Calculated properties

With DFT (LDA), we obtain for Zr₃InCN₃ (P4/mmm, No. 123) (remark: doubtful: it includes the strain energy of another functional's geometry) an alloy formation enthalpy from the Pm3̄m parent compounds In₄CN₃ and Zr₄CN₃ of 82.31 meV/atom.
Calculations on spinel GeFe₂O₄ with DFT (PBEsol) yield a density of states within about 0.4 eV of the Fermi energy of 0.459 states/eV per atom, a spin polarization near EF of -98.92 % and a maximum local spin moment of 3.560 μB. When it is measured, the ordered moment is 4.05 μB (for Fe, 1.8 K, neutron powder diffraction).
Calculations on a nanosheet of Bi₃SbTe₆ (Pm, No. 6) (2 layers thick) with PBE+D3 yield a cleavage energy Ecl of 0.34 J m⁻².
With DFT (PBEsol), we obtain for V_Cl⁰ (site 2 of 2) in ordered KCl₀.₇₅Br₀.₂₅ (R3̄m, No. 166) (+1% equibiaxial strain in (0001) ∥ cubic {111}, supercell size: 32 atoms) (remark: doubtful) a total spin magnetic moment of the cell of 1 μB.
With DFT (PBEsol), we obtain for CaO (calcium oxide) an ε(0) of 15.5. Experimentally, it has a static permittivity of 11.1 (infrared dielectric response).
Calculations on 3R-molybdenum diselenide (R3m, No. 160) with PET-OMAD-S+D3(BJ) (machine-learned potential) yield an atomic volume of 18.6 Å³/atom.
Calculations on the (001) face of rammelsbergite (nickel diarsenide) (Pnnm, No. 58) (slab thickness = 8.8 Å) with DFT (PBEsol) yield a density of states within about 0.2 eV of the Fermi energy of 0.490 states/eV per atom.
With r2SCAN+rVV10, we obtain for Hg_In in In₃ScAl₂N₆ (P31m, No. 157) (site fraction 1/9) a ΔE_sub of 3.76 eV.
Calculations on the (110) face of chalcopyrite copper gallium diselenide (slab thickness = 7.9 Å) with rVV10 yield an ionization energy of 5.22 eV.
Calculations on the (101̄0) face of hcp hafnium (P6₃/mmc, No. 194) (slab thickness = 16.6 Å) with DFT (r2SCAN) yield a density of states within about 0.2 eV of the Fermi energy of 1.020 states/eV per atom.
With DFT (PBEsol), we obtain for the (110) surface of Pd2LiBi (P4/mmm) (4.8 Å film) a density of states within about 0.2 eV of the Fermi energy of 0.364 states/eV per atom.
Calculations on cubic strontium titanate with hybrid DFT (HSE06) yield a calculated maximum gap around the Fermi energy of 3.331 eV and a calculated occupied-unoccupied gap of 3.331 eV. Experimentally, it has a band gap of 3.2 eV (cubic perovskite).